Computed values

HISS+SOC predicts that Sr2LiAgP2 [#25] has a calculated lowest direct band-gap energy E_dir of 0.753 eV and a hole effective mass mh* harmonically averaged over directions of 0.414 m_e.
optB86b-vdW predicts that Hf3NiRh2 [#123] has a mean density of states in a window of roughly ±0.2 eV centred on EF of 0.907 states/eV per atom.
LDA predicts that HfAuAg [#107] has a mean density of states in a window of roughly ±0.2 eV centred on EF of 0.494 states/eV per atom, an average vF of 2.392 10⁵ m/s, a C11 of 192.0 GPa, a C12 of 202.4 GPa, a C13 of 140.1 GPa and a C33 of 293.2 GPa.
r2SCAN gives WNbRu4Co2 [#25] a mean atomic volume of 13.5 A^3/atom.
rVV10 gives Sr2SI2 [#166] a C33 of 32.38 GPa, a C44 of 9.70 GPa and a ν (Hill average) of 0.273.
PBEsol predicts that Mn2PtPdNi2 [#123] (at 2 gigapascals) has a mean atomic volume of 12.8 A^3/atom.
PBEsol predicts that SrAl2ZrO6 [#155] (remark: doubtful) has a hole effective mass mh* harmonically averaged over directions of 1.898 m_e.
SevenNet-0 (machine-learned potential) predicts that RbKZnTe [F-43m] has a formation energy of -0.53 eV per atom.
PBEsol predicts that U2Mn [P6/mmm] has a theoretical density of 18.47 g/cm³, a mean NN distance of 2.631 Å, a unit cell dimension a of 4.578 Å, a c-axis lattice parameter of 2.631 Å and a Mn-site bond length averaged over the 14 nearest neighbours of 2.906 Å.
PET-OMat-S+D3(BJ) (machine-learned potential) predicts that C4H5F3O3 [#2] (at 1.5 gigapascals) has a mean atomic volume of 9.0 A^3/atom. Experiment gives C4H5F3O3 (P-1) at ambient pressure a volume of 9.98 Å³/atom (100 K, diffraction).
r2SCAN predicts that AgZnGa2 [Cmcm] has a formation energy of 0.11 eV per atom.
Hartree-Fock gives ZnTe [#136] an energy at which optical absorption first reaches 10 per micrometre of 8.468 eV, a R(589 nm) of 10.86 %, a refractive index n (λ = 589 nm) of 1.983, an imaginary part of the refractive index at 589 nm of 0.000, a refractive index n (λ = 193 nm) of 2.276 and an imaginary part of the refractive index at 193 nm of 0.000. Experiment gives ZnTe (cubic, F-43m) a refractive index of 2.684 (at 10000 nm).
r²SCAN+rVV10 gives InFeI3 [#12] a calculated bandgap of 0.59 eV.
r²SCAN+rVV10 gives Fe2B3 [#63] a mean atomic volume of 7.7 A^3/atom.
LAK predicts that CrSeO6 [#123] has a mean atomic volume of 11.6 A^3/atom.
HSE06 predicts that CsAgAu2Se2 [#12] ((001)-plane biaxial strain: -0.8%) has an average electron effective mass of 0.39 m_e.
PBEsol gives TiRh3 [#221] ((110)-plane biaxial strain: +1.2%) a mean atomic volume of 14.0 A^3/atom. When unstrained TiRh3 (Pm-3m) is measured, the volume is 13.96 Å³/atom (diffraction).
r²SCAN+D3(BJ) gives C2H4N2Te2 [P21/c] (on the lattice of C2H4N2Se2) an average electron effective mass of 0.92 m_e.
HSE06 predicts that Ga2Al5P4As3 [#160] has a calculated lowest direct band-gap energy E_dir of 2.517 eV.
LDA (VWN) predicts that AlW7 [#123] has a mean density of states in a window of roughly ±0.2 eV centred on EF of 0.597 states/eV per atom.
PBEsol predicts that NpCuPO [#129] has a magnetic moment of 0.76 μ_B/atom.
PBEsol predicts that AgC5N6H3 [#14] (+2.4% axial strain in the [001] direction) has a mean atomic volume of 10.9 A^3/atom. In experiments on unstrained AgC5N6H3 (P21/c), the volume is 10.72 Å³/atom (273 K, diffraction).
r²SCAN+D3(BJ)-ATM predicts that Ta3AgAu [#8] has a mean density of states in a window of roughly ±0.4 eV centred on EF of 0.553 states/eV per atom and a total energy with respect to the I4mm-ordered phase of -1.325 meV per atom.
WC gives Pb2CdSnS4 [#99] a mean atomic volume of 24.0 A^3/atom.
HSE06 gives Pt4Co4Al [#139] a calculated bandgap of 0.00 eV.
r2SCAN predicts that NiLu2S4 [#227] (remark: not the ground state) has a formation energy of -1.68 eV per atom.
vdW-DF-cx predicts that BaLa2Ir [#166] (at the lattice parameters of BaLa2Co) has a mean density of states in a window of roughly ±0.2 eV centred on EF of 0.963 states/eV per atom and an average vF of 3.201 10⁵ m/s.
PBEsol predicts that Al3MoRu2 [#123] has a mean density of states in a window of roughly ±0.2 eV centred on EF of 0.623 states/eV per atom, a GH of 102.0 GPa, a Young's modulus E in the Hill approximation of 262.4 GPa, a C11 of 319.7 GPa, a C12 of 155.4 GPa and a C13 of 152.9 GPa.
LDA predicts that Ru2CoPt4Al [P4/mmm] (on the lattice of Ru2CoPt4Cu) has a mean density of states in a window of roughly ±0.2 eV centred on EF of 1.241 states/eV per atom, a spin polarization near the Fermi level of -20.25 % and a maximum spin magnetic moment on a single atom of 1.624 μ_B.
HSE06 gives In7AlSb8 [Amm2] (-2% uniaxial strain along [010]) a unit cell dimension a of 9.200 Å, a b of 9.010 Å, a c-axis lattice parameter of 13.10 Å, a theoretical density of 5.521 g/cm³, a mean NN distance of 2.769 Å and a min. In–1NN distance of 2.802 Å.
r²SCAN+D3(BJ) gives Bi2Sb2STe5 [#160] (+2% axial strain in the [11-20] direction) a hole effective mass mh* harmonically averaged over directions of 0.297 m_e, a strain energy of 2.117 meV per atom and a uniaxial stress (tension positive) of 1.057 GPa.
r2SCAN gives AlSb [F-43m] a B0 of 56 GPa. In experiments on it, the bulk modulus is 57 GPa (zincblende, EDXD).